formula & symmetry & system & method & result & experimental value \\
\hline
Ca5(BO3)3F & Cm & on the r2SCAN structure & G₀W₀@r2SCAN & computed smallest direct gap 7.32 eV & - \\
RbSc(SeO3)2 & P6_3mc & - & revPBE+D3 & ΔE_f -1.71 eV per atom & - \\
Zr2Co & I4/mcm & - & rVV10 & volume per atom 18.7 A^3/atom & volume = 18.62 Å³/atom (diffraction) \\
SrMg3SiN4 & I4_1/a & - & vdW-DF3-opt2 & cell parameter a 11.545 angstrom; unit cell dimension c 13.541 angstrom & a = 11.495, c = 13.512 Å (293 K, diffraction) \\
RuO2 (ruthenia) & Pa-3 & - & B3LYP & computed smallest direct gap 1.57 eV & - \\
wüstite (iron monoxide) & - & - & r2SCAN+rVV10 & ΔE_f -1.30 eV per atom & formation enthalpy = -64.6 kcal/mol (298 K) \\
CuAs2O4 & P42/mbc & - & rVV10 & local spin moment on Cu 0.62 μ_B & - \\
monoclinic caesium dihydrogen phosphate & P2_1/m & - & PBE+D3, Reuss's bound, as under hydrostatic pressure & K_0 22 GPa & - \\